Calculated properties

Calculations on InGa5As6 in P3m1 with MACE-MPA-0+D3(BJ) (machine-learned potential) yield a bulk modulus of 68 GPa. With DFT (LDA), we obtain for L21 MnCo₂Sn (applied [110]–[001] shear of +1.12%) a mean density of states in a window of roughly ±0.2 eV centred on E_F of 0.344 states/eV per atom, an average band velocity magnitude at E_F of 5.026 10⁵ m/s, a spin polarization around the Fermi energy of 67.65 %, a maximum site-projected spin moment of 2.994 μ_B, a strain energy E_s of 0.593 meV atom⁻¹ and a shear stress σ_s of 1.356 GPa. When unstrained MnCo2Sn (L2_1, Fm-3m) is measured, the ordered moment is 4 μB (for Mn). Calculations on Ni2ZnGe in Fm-3m with rSCAN yield a mean density of states in a window of roughly ±0.2 eV centred on E_F of 0.442 states/eV per atom and an average band velocity magnitude at E_F of 6.881 10⁵ m/s. With rev-vdW-DF2, we obtain for PtPd₂Al in No. 123 a mean density of states in a window of roughly ±0.2 eV centred on E_F of 0.810 states/eV per atom, an average band velocity magnitude at E_F of 3.564 10⁵ m/s, a VRH shear modulus G of 70.80 GPa, a Young's modulus E in the Hill approximation of 189.4 GPa, a c11 of 250.9 GPa and a c12 of 165.5 GPa. Calculations on MgZrIrIn in No. 216 (under uniaxial strain of +3% in the [110] direction, other dimensions fixed) with DFT-PBEsol (remark: doubtful) yield an orientationally averaged electronic relative permittivity ε_r,∞ of 21.12 and a long-wavelength refractive index n_∞ averaged over polarisation directions of 4.595. With vdW-DF3-opt1, we obtain for CsCdP in No. 194 a bulk modulus of 32 GPa. With optPBE-vdW, we obtain for Be₂Al₂Si₂P₃N₃ in No. 1 a cell volume per atom of 13.0 A^3/atom. Calculations on ScAuSe₂ in No. 166 with SevenNet-0 (machine-learned potential) yield a formation energy per atom of -1.09 eV atom⁻¹. Calculations on hexagonal lanthanum oxide (under uniaxial strain of +1.5% in the [11̄00] direction, other dimensions fixed) with DFT-r2SCAN yield a strain energy E_s of 2.390 meV atom⁻¹ and a uniaxial tensile stress (negative in compression) of 3.057 GPa. Calculations on Ni₃In₂Ge in No. 191 (-1.6% (112̄0) biaxial strain) with DFT-HSE06 yield a calculated bandgap of 0.00 eV. Calculations on zinc telluride (uniaxial strain ∥ [001]: -1.2%) with DFT-PBEsol yield a cell volume per atom of 27.8 A^3/atom. As measured, unstrained ZnTe (F-43m) has a volume of 28.08 Å³/atom (diffraction). Calculations on ordered Mg₀.₅Cd₀.₂₅Zn₀.₂₅Te in No. 111 with SevenNet-0 (machine-learned potential) yield a wavenumber of the lowest-lying optical phonon at the Brillouin zone centre (negative if imaginary) of 39.21 cm⁻¹. Calculations on AlSCl in No. 156 with HSE06+D3 yield a calculated bandgap of 4.95 eV. With BEEF-vdW, we obtain for RbScO₂ in No. 194 (at 4.5 GPa) a cell volume per atom of 14.6 A^3/atom. Experimentally, RbScO2 (P63/mmc) at ambient pressure has a volume of 14.63 Å³/atom (diffraction). Calculations on ordered Si₀.₅Ge₀.₅ in No. 51 (under biaxial strain of +4.5% in the (010) plane, other dimensions fixed) with Tersoff (force field) yield a strain energy E_s of 51.78 meV atom⁻¹ and an average in-plane stress (σ_xx + σ_yy)/2 (tensile > 0) of 7.839 GPa. Calculations on ordered InAs₀.₂₅Sb₀.₇₅ in No. 25 (+1% (001) biaxial strain) with DFT-PBEsol yield a wavenumber of the lowest-lying optical phonon at the Brillouin zone centre (negative if imaginary) of 36.64 cm⁻¹.